Simulation summary

## MoPtGa [Cmmm], +2% uniaxial strain along [100]
DFT-HSE06 results
remark: doubtful: it relaxed to a cell whose proportions differ from the given one's by over 8%
cell volume per atom: 15.2 Å^3/atom

## RbReF$_{6}$ [R$\bar{3}$m]
SevenNet-l3i5 (machine-learned potential) results
cell volume per atom: 18.0 Å^3/atom

## Zn4Si3GeO12 [P-1], at 10 GPa
PET-OMAD-S (machine-learned potential) results
cell volume per atom: 8.3 Å^3/atom

## strontium dioxide [C2/c]
vdW-DF-cx results
cell volume per atom: 15.0 Å^3/atom
experimental value: SrO2 (I4/mmm): volume 13.76 Å³/atom (diffraction)